DFT results

tetragonal Cd₂GeO₄ [I4̄2d, no. 122] by SG4 → cell volume per atom 14 A^3/atom [experiment: Cd2GeO4 (Pnma): volume 13.54 Å³/atom (diffraction)]
tetragonal Ba₃Mg₄La [P4/mmm, no. 123] by rMS-RPBEl (remark: doubtful: it includes the strain energy of another functional's geometry) → formation enthalpy 0.0 eV/atom
AlAsO4 [C2221], -3% biaxial strain in the (001) plane, other dimensions held by HSEsol → calculated smallest direct gap 6.161 eV
rhombohedral Cu₂ScAlO₄ [R3̄m, no. 166] by r2SCAN → cell volume per atom 11 A^3/atom